Benchmark for E-phase TiNiSi

Volume: calculated: GGA-PBEsol 12.8 Å³/atom; SevenNet-0 (machine-learned potential) 13.22 Å³/atom; r²SCAN 12.96 Å³/atom; GGA-PBE 13.22 Å³/atom; CHGNet 0.3.0 (machine-learned potential) 13.26 Å³/atom; r²SCAN+rVV10 12.87 Å³/atom; MACE-MPA-0 (machine-learned potential) 13.27 Å³/atom; HSE 12.86 Å³/atom; PET-MAD-S 1.6 (machine-learned potential) 13.01 Å³/atom; PET-OMAD-S (machine-learned potential) 12.81 Å³/atom; LDA 12.4 Å³/atom; WC 12.89 Å³/atom; SevenNet-l3i5 (machine-learned potential) 13.22 Å³/atom; r²SCANh 12.83 Å³/atom | expt.: 13.19 Å³/atom (diffraction)